## alpha-tin(II) selenide, nanosheet, layer count 4
HSE06@PBE results
remark: doubtful: the step to a band edge, which was taken from another method's bands, may not hold here
E_vac − E_CBM: 3.44 eV
experiment: SnSe (orthorhombic (GeS-type, Pnma)): electron affinity 4.03 eV ((100) face, photoemission plus optical absorption)

## MgCrPBr (Pmm2)
RPBE results
computed band-gap energy: 0.00 eV

## In2TeSe (P4/mmm), neutral Se-on-In antisite (next to 4 Se and 2 Te), 32-atom cell
DFT (PBE) results
mean outward relaxation of the nearest neighbours around the defect: 0.128 Å
maximum displacement of a host atom from its unrelaxed position: 0.329 Å

## W3MoS8 (P-6m2), P substituting for S (site 2 of 4), 1 in 24
r2SCAN meta-GGA results
remark: doubtful: it includes the strain energy of another functional's geometry
substitutional energy: 1.89 eV